Simulation summary

| Formula | Space group | System | Functional | Remark | Result | experiment |
|---|---|---|---|---|---|---|
| Cs2AgVS4 | Fddd | on the r2SCAN+rVV10 structure | PBEsol with ACBN0's U's | - | calculated band gap 1.58 eV | - |
| ferberite (iron tungstate) | P2/c, no. 13 | - | vdW-DF-cx | - | volume 10.8 Å³ per atom | volume 11.31 Å³/atom (diffraction) |
| olivine-type beryllium aluminate | - | - | HSEsol | - | elastic constant C33 545 GPa; elastic constant C44 152 GPa; elastic constant C66 154 GPa | - |
| NaSc(SeO3)2 | Pnma | on the r2SCAN structure | hybrid DFT (HSE06) | - | calculated band gap 5.37 eV | optical gap 5.5 eV (298 K, UV-vis diffuse reflectance) |
| Pb3(B3O7)(NO3) | Pnma, no. 62 | - | vdW-DF-cx | - | lattice constant a 10.346 Å; lattice constant b 8.038 Å; lattice constant c 11.038 Å | a = 10.348, b = 7.891, c = 11.212 Å (293 K, diffraction, on the paper's own axes) |
| MnI2 | P-3m1 | - | revPBE+D3 | D3 may have made this false; in its own antiferromagnetic order | net magnetic moment 0.00 μB per atom | - |
| orthorhombic BaI2 | Pnma | - | PBE+D3 | - | calculated band gap 3.30 eV | - |
| half-Heusler titanium cobalt antimonide | - | - | r2SCANh | - | isotropic shear modulus 88.9 GPa; isotropic Young's modulus 225 GPa; isotropic Poisson's ratio 0.268; elastic constant C11 305 GPa; elastic constant C12 90.4 GPa; elastic constant C13 90.4 GPa | Young's modulus 196 GPa (sound velocities) |
| Fe3Al2Si4 | Cmcm, no. 63 | - | revTPSS | - | lattice constant a 3.626 Å; lattice constant b 12.078 Å; lattice constant c 9.948 Å | a = 3.669, b = 12.385, c = 10.147 Å (293 K, diffraction, on the paper's own axes) |
| C15 NbCr2 | Fd-3m | - | rVV10 | - | isotropic shear modulus 67.1 GPa; isotropic Young's modulus 183 GPa; isotropic Poisson's ratio 0.366; elastic constant C11 306 GPa; elastic constant C12 188 GPa; elastic constant C13 188 GPa | shear modulus 81.7 GPa (experiment quoted from Thoma et al. 1997), Young's modulus 214.1 GPa (experiment quoted from Chu et al. 1995), Poisson's ratio 0.34 (experiment quoted from Chu et al. 1995) |
| spinel mercury chromium selenide | - | - | DFT-PBEsol | - | net magnetic moment 0.86 μB per atom | saturation moment per atom 0.806 μB (spinel) |
| NaInTe2 | I4/mcm, no. 140 | - | DFT-PBEsol | - | volume 30.1 Å³ per atom | volume 31.53 Å³/atom (diffraction) |
| cubic barium stannate | - | - | r2SCAN0 | of the electrons alone, at long wavelengths | refractive index 1.96; birefringence 0.000 | refractive index 1.94 (cubic perovskite, single crystal, at 1000 nm) |
| otavite (cadmium carbonate) | R-3c, no. 167 | - | DFT-PBEsol | - | lattice constant a 4.941 Å; lattice constant c 16.193 Å | a = 4.92, c = 16.295 Å (powder XRD) |
| half-Heusler HfPtSn | - | - | PBE0 | - | calculated least direct gap 3.13 eV | - |
| L12 TmIn3 | - | - | MS2 | - | lattice constant a 4.538 Å | a = 4.455 Å (diffraction) |